Fe6 Ga6 Y1 in Immm, no. 71 (on the lattice of HfFe6Ga6) was studied in DFT-PBE, where its D(E) averaged from about 0.4 eV below to about 0.4 eV above E_F equals 0.521 states/eV per atom, its spin polarisation in the vicinity of the Fermi level equals -24.14 % and its highest spin magnetic moment among all atomic sites equals 1.861 Bohr magnetons. In the lab, unstrained Fe6 Ga6 Y1 (alloy, I4/mmm) shows an ordered moment of 1.68 μB (for Fe, 15 K, neutron powder diffraction). Within CHGNet 0.3.0 (machine-learned potential), WP₂ (tungsten diphosphide) in Cmc2₁, no. 36 (-0.5% biaxial strain in the (100) plane) is found to have a mean atomic volume of 15.0 Å³/atom. Experiment gives unstrained WP2 (Cmc21) a volume of 14.64 Å³/atom (diffraction). Within HSE06@PBE, ordered In₀.₅GaAl₀.₅O₃ in R3, no. 146 (+1% uniaxial strain along [1-100]) is found to have a calculated E_g of 4.28 eV. In3GaAl4O12 in R3 (at 10 GPa) was studied in DFT-PBE, where its hole eff. mass (directional harmonic avg.) equals 3.572 m_e. AlInO3 in R3c was studied in DFT (r2SCAN) (remark: doubtful: it includes the strain energy of another functional's geometry), where its formation energy per atom equals -2.52 eV/atom. Mo3 Te8 V1 in P6̄m2, no. 187 (-3% biaxial strain in the (0001) plane) was studied in DFT (LDA), where its calculated E_g equals 0.00 eV. BP (boron phosphide) in P6̄m2, no. 187 (+2% biaxial strain in the (0001) plane, other dimensions held) was studied in rev-vdW-DF2, where its direction-averaged in-plane stress σ_ip (positive for tension) equals 9.295 GPa. Within DFT-PBE, ordered Ge₀.₅Si₀.₅O₂ in I4̄, no. 82 (+2.25% biaxial strain in the (001) plane, other dimensions held) is found to have a mean nearest-neighbour distance of 1.658 Å, a shortest Ge–neighbor distance in the first coordination shell of 1.756 Å and a longest Ge bond length in the first coordination shell of 1.756 Å. ordered Zr₀.₈Hf₀.₂O₂ in Immm, no. 71 (at 3 GPa) was studied in DFT-PBEsol, where its electron effective mass m* equals 0.78 m_e. Within DFT-PBEsol, PbBr₂ (lead(II) bromide) in P4₂/mnm, no. 136 (+0.5% biaxial strain in the (001) plane) is found to have an average high-frequency dielectric constant of 5.204 and a long-wavelength index of refraction (isotropic average) of 2.281. In the lab, unstrained PbBr2 (Pnma) shows a refractive index of 2.53 (white light). ordered ZnTe₀.₇₅S₀.₂₅ in P4̄3m, no. 215 (-0.8% biaxial strain in the (001) plane) was studied in HSE06@PBE, where its calculated E_g equals 1.95 eV. O6 Pb1 Sr1 Zr2 in I4̄2m, no. 121 (+3% biaxial strain in the (001) plane, other dimensions held) was studied in DFT-PBE, where its hole eff. mass (directional harmonic avg.) equals 1.778 m_e. PdSi (palladium monosilicide) in Pmmn, no. 59 was studied in DFT-PBE, where its crystal density equals 7.723 g/cm³, its mean nearest-neighbour distance equals 2.514 Å, its a equals 2.947 Å, its cell length b equals 4.587 Å, its lattice parameter c equals 4.278 Å and its average Pd-site bond length (7 nearest neighbors) equals 2.626 Å. As measured, PdSi (MnP type, Pnma) has a density of 7.693 g/cm³ (X-ray density). ordered Hf₀.₂₅Zr₀.₇₅S₂ in I4̄2m, no. 121 (at 0.5 GPa) was studied in DFT-PBE, where its relative volume variation equals -0.590 %. Mn2 Mo2 O7 in Fdd2, no. 43 was studied in DFT (r2SCAN), where its magnetization M equals 0.73 Bohr magnetons per atom. Within r2SCAN+D3(BJ), Pt1 S2 Se2 Ti1 in Pm, no. 6 (remark: doubtful) is found to have an electron effective mass m* of 0.52 m_e. Within DFT (r2SCAN), N2 Ta1 W1 in P3m1, no. 156 is found to have a D(E) averaged from about 0.4 eV below to about 0.4 eV above E_F of 0.361 states/eV per atom. Al2 Ga1 N3 in Cm, no. 8 (+1% biaxial strain in the (001) plane) was studied in HSE06@PBE, where its calculated min. direct gap equals 4.329 eV. Measurements on Al2 Ga1 N3 (alloy, P63mc) find a band gap of 4.87 eV (film, optical transmittance and reflectance). Cr1 Hf1 N3 Zr1 in I4mm, no. 107 was studied in SCAN, where its formation energy per atom equals -1.61 eV/atom. Within PW91, Ag4 Bi1 in Ccce, no. 68 (at 1.5 GPa) is found to have a D(E) averaged from about 0.2 eV below to about 0.2 eV above E_F of 0.315 states/eV per atom. Ba2CuTe3 in P-6 was studied in LAK, where its DOS at the Fermi level equals 1.362 states/eV per atom. Within vdW-DF-cx, perovskite KTO (started as P4/mbm) (remark: doubtful: it includes the strain energy of another functional's geometry) is found to have a ΔE (vs. Pnma phase) of -283.0 meV/atom. Within DFT-PBE, Co2 Ni1 Pt1 Si4 in Pm, no. 6 (remark: doubtful: it includes the strain energy of another functional's geometry) is found to have a formation energy per atom of -0.56 eV/atom. Cu2 Mg1 S2 in P4̄m2, no. 115 was studied in hybrid DFT (HSE06), where its calculated E_g equals 1.41 eV.